DFT results

formula	space group	system	functional	remark	result	expt.
Lu5Pb3	P63/mcm	-	DFT-r2SCAN	-	net magnetic moment 0.00 μB per atom	-
NbOBr2Cl	C2	-	r²SCAN+rVV10	-	formation energy -1.71 eV per atom	-
LiLa4RhO8	Cmmm	-	DFT-r2SCAN	-	net magnetic moment 0.00 μB per atom	-
LaAuGa2	Cmcm	nonmagnetic calculation	r²SCAN+rVV10	-	density 9.56 g/cm³; cohesive energy 4.27 eV/atom; states at Fermi level 0.24 per eV per atom	-
Ru2Si	I4/mmm	-	DFT-r2SCAN	-	formation energy -0.37 eV per atom	-
Ba2MgHgO4	P4/mmm	-	r²SCAN+rVV10	-	formation energy -2.32 eV per atom	-
Cs2SiN2	Ibam	no spin	r²SCAN+rVV10	-	formation energy -0.70 eV per atom	-
NiReO4	Cmmm	-	DFT-PBE	-	net magnetic moment 0.00 μB per atom	-
Sr2Si(CN2)4	I-4	-	DD-r²SCANH with spin-orbit coupling	-	excess of the least direct gap over the band gap by DD-r2SCANH 0.02 eV	-
NpOsPt	P3m1	-	DFT-PBE	-	density 18.71 g/cm³; energy above competing phases 55 meV/atom; cohesive energy 6.64 eV/atom; states at Fermi level 2.25 per eV per atom	-
K2NiF4-type Sr2CrO4	-	-	PBE+U, of the electrons alone, at long wavelengths	-	refractive index 2.449; birefringence 0.162	-
NbVO4	Cmmm	-	r²SCAN+U	-	net magnetic moment 0.00 μB per atom	-
Na4Fe5O10	P-1	-	r²SCAN+U	the magnetic order is undecided	net magnetic moment 0.00 μB per atom	-
SrPd2Ge2	I4/mmm	-	DFT-PBE	-	density 7.26 g/cm³; energy above competing phases -32 meV/atom; cohesive energy 4.01 eV/atom; states at Fermi level 0.57 per eV per atom	-
Bi2AcO4Br	P4/mmm	-	r²SCAN+rVV10	-	net magnetic moment 0.00 μB per atom	-
K2SiO3	Cmcm	-	DFT-HSE06	-	formation energy -2.38 eV per atom	K2SiO3 (phase not stated): formation enthalpy -1548.1 kJ/mol, or -2.6741 eV/atom (single crystal, 298.15 K, HF solution calorimetry)
K2MnAs	P4/nmm	-	DFT-r2SCAN	-	net magnetic moment 0.00 μB per atom	-
chromium ferrite	Imma	-	r²SCAN+U	-	formation energy -1.90 eV per atom	-
MoFe3B2	Fmm2	-	DFT-r2SCAN	-	density 7.89 g/cm³; energy above competing phases 159 meV/atom; cohesive energy 5.49 eV/atom; states at Fermi level 0.47 per eV per atom	-
K11Nd2As3	P-3m1	-	DFT-r2SCAN	-	volume 56.8 Å³ per atom	-
TlScHfS4	Cmc21	-	r²SCAN+rVV10	-	formation energy -1.62 eV per atom	-
Cs2CoAs2	Amm2	double counting: following, kelvin: 600	PBEsol+DMFT at 600 K	-	magnetic ions' share of the states at the poorer edge of that gap 0.0 %	-
KCoO2	I-42d	gap: own, wavelength: 589, thickness: 500	r²SCAN+U with independent particles and r²SCAN+U's gap, where absorption reaches 1 per μm	-	photon energy at which absorption reaches 1 per μm 1.33 eV	-
Li5Mg4SiAs3	P-42m	-	DFT-r2SCAN	-	net magnetic moment 0.00 μB per atom	-
MnZrO3	R-3	-	DFT-r2SCAN	-	density 5.27 g/cm³; energy above competing phases 59 meV/atom; cohesive energy 6.44 eV/atom	-
3R graphite (carbon)	-	-	r²SCAN+D3	-	volume 8.8 Å³ per atom	volume 8.74 Å³/atom (diffraction)
RbCrMo2O8	P-3m1	-	DFT-HSE06	-	theoretical band gap 4.15 eV	-
Lu2Ni17	R-3m	-	DFT-r2SCAN	-	formation energy -0.17 eV per atom	-
AgHgOBr	P21/c	-	r²SCAN+rVV10	-	volume 20.9 Å³ per atom	-
CoFeF6	R-3	-	DFT-PBE	-	density 3.49 g/cm³; energy above competing phases 4 meV/atom; cohesive energy 4.08 eV/atom	-
BaTiFeAs2	P3m1	-	DFT-r2SCAN	-	formation energy -0.83 eV per atom	-
Hg2As3Cl	C2/c	-	r²SCAN+rVV10	without LO-TO splitting	highest zone-center phonon frequency 265 cm⁻¹	-